DFT results

With PBE+D3(BJ), we obtain for SbTaBi2F2 in P-6m2 a calculated density of 10.36 g cm⁻³, an average nearest-neighbor distance ⟨d_NN⟩ of 2.797 Å, an a-axis length of 3.229 Å, a c-axis lattice parameter of 13.47 Å and a mean distance between the fluorine site and the 3 closest atoms of 2.526 Å. Calculations on BaGe₄ in No. 139 with DFT (PBEsol) yield a calculated density of 6.013 g cm⁻³, an average nearest-neighbor distance ⟨d_NN⟩ of 2.835 Å, an a-axis length of 4.714 Å, a c-axis lattice parameter of 10.63 Å and an average first-shell bond length around the Ge site of 2.679 Å. With DFT (PBE), we obtain for MgZnTe₂ in No. 26 a calculated density of 4.472 g cm⁻³, an average nearest-neighbor distance ⟨d_NN⟩ of 2.714 Å, an a-axis length of 4.469 Å, a lattice parameter b of 7.793 Å, a c-axis lattice parameter of 7.354 Å and a mean distance between the tellurium site and the 4 closest atoms of 2.751 Å. Calculations on NbNiSi₄ in No. 22 with DFT (PBE) yield a calculated density of 5.258 g cm⁻³, an average nearest-neighbor distance ⟨d_NN⟩ of 2.601 Å, an a-axis length of 4.609 Å, a lattice parameter b of 8.071 Å, a c-axis lattice parameter of 8.964 Å and a mean distance between the niobium site and the 10 closest atoms of 2.654 Å. Calculations on TiCoSi in Pnma with DFT-LDA yield a calculated density of 6.034 g cm⁻³, an average nearest-neighbor distance ⟨d_NN⟩ of 2.353 Å, an a-axis length of 6.019 Å, a lattice parameter b of 3.651 Å, a c-axis lattice parameter of 6.757 Å and a mean distance between the titanium site and the 16 closest atoms of 2.822 Å. As measured, it has a = 6.1 Å (powder, Guinier X-ray diffraction, on the paper's own axes). Calculations on PtGe in No. 194 with r2SCAN meta-GGA yield a calculated density of 12.97 g cm⁻³, an average nearest-neighbor distance ⟨d_NN⟩ of 2.591 Å, an a-axis length of 3.835 Å, a c-axis lattice parameter of 5.382 Å and a mean distance between the germanium site and the 6 closest atoms of 2.591 Å. Calculations on Mg₂CuO₂Cl₂ in No. 139 with rev-vdW-DF2 yield a calculated density of 3.403 g cm⁻³, an average nearest-neighbor distance ⟨d_NN⟩ of 2.222 Å, an a-axis length of 3.718 Å, a c-axis lattice parameter of 15.18 Å and a mean distance between the magnesium site and the 4 closest atoms of 2.316 Å. With DFT (PBEsol), we obtain for Y₂ScAlO₆ in No. 123 a calculated density of 5.119 g cm⁻³, an average nearest-neighbor distance ⟨d_NN⟩ of 2.026 Å, an a-axis length of 3.847 Å, a c-axis lattice parameter of 7.577 Å and a mean distance between the yttrium site and the 12 closest atoms of 2.707 Å. With DFT (PBE), we obtain for zinc blende BeSe in No. 216 a calculated density of 4.210 g cm⁻³, an average nearest-neighbor distance ⟨d_NN⟩ of 2.242 Å, an a-axis length of 5.178 Å and a closest interatomic contact involving beryllium of 2.242 Å. In experiments on BeSe (F-43m), the density is 4.315 g/cm³ (sphalerite) and a = 5.139 Å (sphalerite, 298 K). Calculations on CdZnSe₂ in No. 115 with DFT (PBEsol) yield a calculated density of 5.553 g cm⁻³, an average nearest-neighbor distance ⟨d_NN⟩ of 2.498 Å, an a-axis length of 4.121 Å, a c-axis lattice parameter of 5.912 Å and a mean distance between the selenium site and the 4 closest atoms of 2.538 Å. Calculations on GaBO₂S in No. 46 with DFT (PBEsol) yield a calculated density of 3.598 g cm⁻³, an average nearest-neighbor distance ⟨d_NN⟩ of 1.668 Å, an a-axis length of 4.783 Å, a lattice parameter b of 9.015 Å, a c-axis lattice parameter of 6.191 Å and a mean distance between the sulfur site and the 2 closest atoms of 2.327 Å. With DFT (PBEsol), we obtain for V4GaS8 in F-43m (-0.8% biaxial strain in the (110) plane) a calculated density of 4.045 g cm⁻³, an average nearest-neighbor distance ⟨d_NN⟩ of 2.283 Å, a shortest V–X distance (X in the first shell) of 2.286 Å, a longest V bond length in the first coordination shell of 2.493 Å and an ε_zz (z normal to the (110) plane) of 0.482 %.